{"formula": "Li3Sc3Ag3Al2Ga", "sg": "Imm2", "case": "+1% biaxial strain in the (001) plane, other dimensions held", "xc": "PET-MAD-S 1.6 (machine-learned potential)", "remark": "without LO-TO splitting", "top optical phonon [cm⁻¹]": 380}
{"formula": "Bi2Sb2SeSTe4", "sg": "P2/m", "xc": "rVV10", "remark": "without LO-TO splitting", "top optical phonon [cm⁻¹]": 167}
{"formula": "LaCu2Ge2", "sg": "I4/mmm", "xc": "HSE06", "remark": "without LO-TO splitting", "top optical phonon [cm⁻¹]": 227}
{"formula": "monoclinic AlGaV₂O₈", "sg": "Cm", "xc": "r2SCAN", "remark": "without LO-TO splitting", "top optical phonon [cm⁻¹]": 975}
{"formula": "orthorhombic Lu₃TaO₇", "sg": "C222₁", "case": "in the La₃TaO₇ lattice", "xc": "r2SCAN", "remark": "without LO-TO splitting", "top optical phonon [cm⁻¹]": 784}
{"formula": "orthorhombic Cs₂Sn₂Cl₅I", "sg": "Amm2", "case": "(001) in-plane biaxial strain of -1%", "xc": "HSE06", "remark": "without LO-TO splitting", "top optical phonon [cm⁻¹]": 254}
{"formula": "rhombohedral BaMgCu₂", "sg": "R3̄m", "xc": "PET-OMat-S (machine-learned potential)", "remark": "without LO-TO splitting", "top optical phonon [cm⁻¹]": 274}
{"formula": "hexagonal SrAgBi", "sg": "P6₃mc", "case": "in the CaAgBi lattice", "xc": "PBEsol", "remark": "without LO-TO splitting", "top optical phonon [cm⁻¹]": 159}
{"formula": "Ta2VRh", "sg": "P4/mmm", "xc": "PET-OMat-S (machine-learned potential)", "remark": "without LO-TO splitting", "top optical phonon [cm⁻¹]": 279}
{"formula": "Pd7Ni", "sg": "Fm-3m", "xc": "HISS", "remark": "without LO-TO splitting", "top optical phonon [cm⁻¹]": 243}
{"formula": "MnFe2Si3", "sg": "Cmmm", "case": "on the lattice of MnFe2Ge3", "xc": "PET-OMat-S (machine-learned potential)", "remark": "without LO-TO splitting", "top optical phonon [cm⁻¹]": 359}
{"formula": "hexagonal Ti₂ZnAl₃", "sg": "P6₃/mmc", "xc": "PBEsol", "remark": "without LO-TO splitting", "top optical phonon [cm⁻¹]": 535}
{"formula": "In7P3As4", "sg": "R3m", "xc": "r2SCAN", "remark": "without LO-TO splitting", "top optical phonon [cm⁻¹]": 326}
{"formula": "cubic HfRuIrAl", "sg": "F4̄3m", "case": "in the TiRuIrAl lattice", "xc": "PET-OMat-S (machine-learned potential)", "remark": "without LO-TO splitting", "top optical phonon [cm⁻¹]": 325}
{"formula": "tetragonal La₄SnSe₃", "sg": "I4/mmm", "case": "+1.6% [100] uniaxial strain", "xc": "PBEsol", "remark": "without LO-TO splitting", "top optical phonon [cm⁻¹]": 180}
{"formula": "Ta3Mo3Pt2", "sg": "R32", "xc": "EAM (force field)", "remark": "without LO-TO splitting", "top optical phonon [cm⁻¹]": 288}
{"formula": "tetragonal Li₂BaTiO₄", "sg": "I4̄2m", "xc": "PBEsol", "remark": "without LO-TO splitting", "top optical phonon [cm⁻¹]": 713}
{"formula": "InOF", "sg": "P21/c", "xc": "PBEsol", "remark": "without LO-TO splitting", "top optical phonon [cm⁻¹]": 624}
{"formula": "orthorhombic V₂Al", "sg": "Cmcm", "case": "under an applied pressure of 9 GPa", "xc": "HSE06", "remark": "without LO-TO splitting", "top optical phonon [cm⁻¹]": 420}
{"formula": "rhombohedral TlO₃Cl", "sg": "R3m", "xc": "r2SCAN", "remark": "without LO-TO splitting", "top optical phonon [cm⁻¹]": 903}
{"formula": "Sc2LuAlO6", "sg": "R-3", "xc": "PET-OMat-S (machine-learned potential)", "remark": "without LO-TO splitting", "top optical phonon [cm⁻¹]": 643}
{"formula": "B2 RuAl", "sg": "Pm3̄m", "case": "(110) in-plane biaxial strain of +1.5%, no out-of-plane cell relaxation", "xc": "PBEsol", "remark": "without LO-TO splitting", "top optical phonon [cm⁻¹]": 313}
{"formula": "orthorhombic YTeBr", "sg": "Pmmn", "case": "(001) in-plane biaxial strain of +1%", "xc": "HSE06+D3", "remark": "without LO-TO splitting", "top optical phonon [cm⁻¹]": 197}
{"formula": "2H delafossite AgAlO₂", "case": "(0001) in-plane biaxial strain of -1%", "lab value": "unstrained AgAlO2 (3-layer polytype, R-3m): highest zone-centre phonon = 711 cm⁻¹ (powder, Raman)", "xc": "r2SCAN", "remark": "without LO-TO splitting", "top optical phonon [cm⁻¹]": 820}